Simulation summary

intermetallic HgMn (P4/mmm, no. 123), on the lattice of PtMn by GGA-PBEsol → calculated band gap 0.00 eV [experiment: unstrained HgMn (Pm-3m): band gap 0 eV (metallic, no gap)]
SSeSn (P-3m1, no. 164) by r²SCAN+rVV10 → calculated band gap 0.85 eV [experiment: SSeSn (alloy, P-3m1): band gap 1.59 eV (nanostructure, diffuse reflectance)]
BSb (Fmm2, no. 42) by rev-vdW-DF2 → calculated band gap 0.00 eV
intermetallic AgAl (R-3m, no. 166), +1.6% uniaxial strain along [0001] by GGA-PBE → calculated band gap 0.00 eV